DFT (r2SCAN) gives tetragonal BaSr<sub>3</sub>Cl<sub>4</sub>Br<sub>4</sub> in I4mm a Γ-point frequency of the computational cell's topmost phonon branch of 183.5 cm^-1 and a mixing enthalpy with respect to P4/nmm SrClBr and P4/nmm BaClBr of 5.272 meV atom⁻¹.

DFT-PBEsol predicts that monoclinic La<sub>6</sub>Sb<sub>3</sub>Se<sub>2</sub>S in C2/m (uniaxial ε_[010] = +3%, ε<sub>⊥</sub> = 0) (remark: without LO-TO splitting) has a highest Γ-point phonon frequency of 196 cm^-1.

DFT-PBEsol predicts that monoclinic CO<sub>2</sub> (carbon dioxide) in C2 has an average high-frequency dielectric constant of 2.791 and a polarization-averaged long-wavelength refractive index of 1.671. In the lab, CO2 (solid, Pa-3) shows a refractive index of 1.41 (at 589 nm).

hybrid DFT (HSE06) gives L12 TiAl3 in Pm-3m (+1% biaxial strain in the (001) plane) (remark: without LO-TO splitting) a highest Γ-point phonon frequency of 349 cm^-1.

hybrid DFT (HSE06) predicts that rhombohedral In<sub>5</sub>NAs<sub>3</sub>Sb in R3m (under 2 GPa) has a calculated bandgap of 0.0 eV.

DFT (r2SCAN) gives NaTbO2 in I41/amd (+1% biaxial strain in the (001) plane) a magnetization M of 1.5 Bohr magnetons per atom.

DFT-PBEsol predicts that tetragonal AuLi<sub>2</sub>PSe<sub>4</sub> in I-42m has a m<sub>h</sub>* (harmonic average over directions) of 0.984 m0 and a Γ-point frequency of the computational cell's topmost phonon branch of 412.8 cm^-1.

DFT-PBEsol predicts that tetragonal CoNiTe<sub>2</sub>O<sub>2</sub> in P4mm (-2.4% equibiaxial strain in (001)) (remark: without LO-TO splitting) has a highest Γ-point phonon frequency of 641 cm^-1.

DFT-PBEsol predicts that orthorhombic Rb<sub>2</sub>Cu<sub>2</sub>HfS<sub>4</sub> in C222 (uniaxial ε_[001] = +3%, ε<sub>⊥</sub> = 0) (remark: without LO-TO splitting) has a highest Γ-point phonon frequency of 380 cm^-1.

hybrid DFT (HSE06) gives tetragonal TiNi<sub>2</sub>Cu in P4/mmm a near-Fermi-level density of states (DOS, window half-width ≈ 0.2 eV) of 0.255 states/eV per atom and a ⟨v<sub>F</sub>⟩ of 6.404 10⁵ m/s.

DFT (LDA) predicts that orthorhombic TaIr in Cmmm (at the lattice parameters of VIr) has a calculated bandgap of 0.0 eV.

r2SCAN+rVV10 predicts that hexagonal VWSe<sub>2</sub>Te<sub>2</sub> in P-6m2 has a heat of formation of -0.5 eV atom⁻¹.

BEEF-vdW predicts that rhombohedral Ag<sub>5</sub>In in R32 has a near-Fermi-level density of states (DOS, window half-width ≈ 0.2 eV) of 0.286 states/eV per atom.

DFT (r2SCAN) gives B3 beryllium telluride an orientation-averaged phonon thermal conductivity at 300 K of 78.46 W/(m·K) and an average lattice thermal conductivity of the isotopically pure crystal at 300 K of 157.8 W/(m·K).

hybrid DFT (HSE06) gives trigonal RbLiSnCl<sub>6</sub> in P312 (+0.8% equibiaxial strain in (0001)) a perpendicular strain ε<sub>⊥</sub> along the (0001) normal of -0.764 %.

hybrid DFT (HSE06) gives cubic Hf<sub>3</sub>TiC<sub>4</sub> in Pm-3m a heat of formation of -1.0 eV atom⁻¹.

DFT-PBEsol gives tetragonal BaMg<sub>2</sub>Ag<sub>2</sub> in I4/mmm a lowest q = 0 optical phonon frequency ν<sub>opt</sub> (minus sign if imaginary) of 82.05 cm^-1.

DFT (r2SCAN) predicts that Sc2InN3 in I4/mmm (at 20 GPa) has a lowest q = 0 optical phonon frequency ν<sub>opt</sub> (minus sign if imaginary) of 148.0 cm^-1, an orientation-averaged phonon thermal conductivity at 300 K of 35.40 W/(m·K), a phonon thermal conductivity perpendicular to the c-axis at 300 K of 40.74 W/(m·K) and an average lattice thermal conductivity of the isotopically pure crystal at 300 K of 35.46 W/(m·K).

rVV10 gives rhombohedral Hf<sub>2</sub>TiTe<sub>6</sub> in R-3 a stiffness matrix element C33 of 40.70 GPa, a stiffness matrix element C44 of 14.13 GPa and a VRH Poisson's ratio of 0.243.

DFT-PBEsol gives Cd2MnO3 in P63mc (remark: not the ground state) a K<sub>0</sub> of 107 GPa.

DFT (LDA) predicts that orthorhombic Lu<sub>2</sub>InGaN<sub>4</sub> in Amm2 has a Debye characteristic temperature from elastic data of 311.9 K.

DFT (r2SCAN) predicts that tetragonal ScAl<sub>2</sub>N<sub>3</sub> in I-4m2 has a heat of formation of -1.6 eV atom⁻¹.

DFT (LDA) predicts that LiH in R3m (-1.5% biaxial strain in the (0001) plane) has a strain energy of 2.104 meV atom⁻¹ and an average in-plane normal stress (+ tensile, − compressive) of -1.930 GPa.

r2SCAN+SOC predicts that monoclinic TaNb<sub>3</sub>CN in Cm (at the lattice parameters of TaMo<sub>3</sub>CN) has a near-Fermi-level density of states (DOS, window half-width ≈ 0.2 eV) of 0.595 states/eV per atom.

N12-SX gives hexagonal Ba<sub>2</sub>Mg<sub>2</sub>Sb<sub>2</sub>O in P6<sub>3</sub>/mmc a calculated bandgap of 1.2 eV.

DFT (LDA) gives tetragonal Cd<sub>3</sub>MgTe<sub>4</sub> in P-4m2 a V/N of 33 A^3/atom.

rev-vdW-DF2 gives L12 Pt3In in Pm-3m (+2.25% uniaxial strain along [111]) a V/N of 16 A^3/atom. As measured, unstrained Pt3In (Pm-3m) has a volume of 15.86 Å³/atom (diffraction).

DFT (r2SCAN) predicts that monoclinic Pd<sub>2</sub>P<sub>4</sub>SO<sub>11</sub> in P2 (remark: doubtful) has a m<sub>e</sub>* of 4.65 m0.

WC predicts that rhombohedral In<sub>7</sub>NP<sub>3</sub>As<sub>3</sub> in R3m has a calculated bandgap of 0.0 eV.

DFT-PBEsol gives tetragonal K<sub>2</sub>CaTa<sub>2</sub>O<sub>7</sub> in I4/mmm a stiffness matrix element C33 of 137.9 GPa, a stiffness matrix element C44 of 33.80 GPa, a VRH Poisson's ratio of 0.262, a longitudinal acoustic velocity (polycrystalline average) of 5.664 km s⁻¹, a transverse elastic wave velocity in the polycrystal of 3.218 km s⁻¹ and a Debye characteristic temperature from elastic data of 441.4 K.

HSEsol gives cubic PdV in Pm-3m a calculated bandgap of 0.0 eV.

DFT (r2SCAN) predicts that cubic Co<sub>2</sub>GaGe in Fm-3m (+4.5% equibiaxial strain in (001)) has a calculated bandgap of 0.0 eV.